Computed values

revPBE run on galaxite (manganese aluminum oxide) finished: unit-cell parameter a = 8.321 angstrom [lab value: a = 8.258 Å (galaxite, spinel, 298 K, X-ray diffraction)]
r2SCAN0 run on Cs2Sb (space group Pnma) finished: unit-cell parameter a = 16.342 angstrom, b = 6.435 angstrom, c-axis length = 11.176 angstrom [lab value: a = 15.985, b = 6.319, c = 10.995 Å (diffraction, on the paper's own axes)]
PBE run on Cu3SbSe3 (space group Pnma) finished: unit-cell parameter a = 8.090 angstrom, b = 10.659 angstrom, c-axis length = 6.920 angstrom [lab value: a = 7.981, b = 10.604, c = 6.834 Å (powder, X-ray diffraction, on the paper's own axes)]
BLYP run on dimolybdenum nitride (Mo2N) (space group I41/amd) finished: unit-cell parameter a = 4.311 angstrom, c-axis length = 8.135 angstrom [lab value: a = 4.21, c = 8.06 Å (tetragonal)]
PBEsol run on antifluorite potassium selenide finished: unit-cell parameter a = 7.608 angstrom [lab value: a = 7.692 Å (antifluorite)]
optB88-vdW run on chromium metal (Cr) (space group Im-3m) finished: unit-cell parameter a = 2.856 angstrom [lab value: a = 2.884 Å (293 K)]
LAK run on fcc platinum finished: unit-cell parameter a = 4.014 angstrom [lab value: a = 3.923 Å (cubic, 300 K)]
r2SCAN-L run on B2 FeTi finished: unit-cell parameter a = 2.946 angstrom [lab value: a = 2.975 Å (CsCl type)]